HISS predicts that monoclinic Ag6Ge2O7 (No. 4) (uniaxially strained by -2% along [001]) has a calculated E_gap of 1.98 eV.
DFT (r2SCAN) predicts that hexagonal CaNi5 (No. 191) (in the GdNi5 lattice) has a calculated E_gap of 0.00 eV.
DFT (r2SCAN) gives tetragonal ordered Zr0.75Ti0.25O2 (No. 121) (under biaxial strain of -0.8% in the (001) plane) a calculated E_gap of 3.87 eV.
hybrid DFT (HSE06) predicts that ThZrTiO6 (Cm) (+0.8% uniaxial strain along [100]) has a calculated E_gap of 5.01 eV.
HISS predicts that tetragonal MoWB (No. 127) has a calculated E_gap of 0.00 eV.
MGGAC predicts that trigonal GaAl2As3 (No. 156) has a calculated E_gap of 2.12 eV.
DFT (r2SCAN) predicts that cubic Sr4Ga6O12S (No. 217) (under biaxial strain of +0.75% in the (001) plane) has a calculated E_gap of 2.99 eV.
DFT-LDA predicts that PbBiTe3 (P21/m) (on the lattice of GeBiTe3) has a calculated E_gap of 0.00 eV.
r2SCAN+SOC predicts that tetragonal Co4NiAl3 (No. 99) has a calculated E_gap of 0.00 eV.
LDA+SOC predicts that monoclinic Ag2Sb2MnSe6 (No. 12) (in the Ag2Sb2MnS6 lattice) has a calculated E_gap of 0.00 eV.
hybrid DFT (HSE06) predicts that orthorhombic Mg2Pb3Se3S2 (No. 44) (uniaxially strained by -1.5% along [100]) has a calculated E_gap of 1.04 eV.
hybrid DFT (HSE06) gives monoclinic Ca2LaAgS4 (No. 10) a calculated E_gap of 1.96 eV.
PBEsol+DMFT gives orthorhombic VPSe (No. 71) (under biaxial strain of +1.5% in the (001) plane) a calculated E_gap of 0.00 eV.
hybrid DFT (HSE06) predicts that monoclinic MgSn2I6 (No. 12) (in the MgGe2I6 lattice) has a calculated E_gap of 2.39 eV.
Hartree-Fock gives trigonal Al6N2P3As (No. 156) (under biaxial strain of +1% in the (0001) plane) a calculated E_gap of 6.10 eV.
LAK gives orthorhombic Cd4MgPbSe4Te2 (No. 25) (P = 3 GPa) a calculated E_gap of 1.53 eV.
HSE06@PBE predicts that a sheet of BiOI (biaxial strain ε∥ = +2.25%) has a calculated E_gap of 2.12 eV.
DFT (PBEsol) predicts that orthorhombic Lu3NbO7 (No. 62) has a calculated E_gap of 2.85 eV. Measurements on Lu3NbO7 (alloy, Fm-3m) find a band gap of 3.8 eV (absorption edge in optical transmission).
PBEsol+DMFT predicts that TiSn3SSe7 (P3m1) has a calculated E_gap of 0.00 eV.
hybrid DFT (HSE06) gives monoclinic Rb2SrSn2S4 (No. 12) ((001) in-plane biaxial strain of +2%, no out-of-plane cell relaxation) a calculated E_gap of 1.40 eV.
DFT (PBEsol) gives anti-NiAs-type NbN ([0001], [1-100] shear strain component = +3.38%) a calculated E_gap of 0.00 eV. In the lab, unstrained NbN (phase not stated) shows a band gap of 0 eV (a metal, no gap).
DFT (r2SCAN) predicts that cubic WS3 (No. 221) (uniaxially strained by +0.5% along [111]) has a calculated E_gap of 0.00 eV.
hybrid DFT (HSE06) gives tetragonal Ba2ZrSnO6 (No. 123) a calculated E_gap of 5.10 eV. In the lab, BaZr0.5Sn0.5O3 (alloy, Pm-3m) shows a band gap of 4.2 eV (UV-vis diffuse reflectance at room temperature).
hybrid DFT (HSE06) predicts that LiNCO (R3m) has a calculated E_gap of 6.34 eV.
DFT (PBEsol) gives a sheet of InGa2TeSe2 a calculated E_gap of 1.18 eV.
mBEEF gives tetragonal Cu2PtAl3 (No. 123) a calculated E_gap of 0.00 eV.
HSE12s gives monoclinic Ni10HgAu (No. 12) ([010], [100] shear strain component = +6.75%) a calculated E_gap of 0.00 eV.
hybrid DFT (HSE06) gives tetragonal Ca3Ga2O6 (No. 139) (uniaxially strained by -1% along [100]) a calculated E_gap of 3.27 eV.
hybrid DFT (HSE06) predicts that trigonal RbMgBiCl6 (No. 149) has a calculated E_gap of 4.97 eV.
GW (G0W0 from PBE) gives monoclinic ScTaO4 (No. 4) a calculated E_gap of 4.61 eV.
PBEsol0 gives Mn3B7O13Br (F-43c) (spins up-up-down) a calculated E_gap of 5.42 eV.
hybrid DFT (HSE06) predicts that orthorhombic LaPdGaSi (No. 63) has a calculated E_gap of 0.00 eV.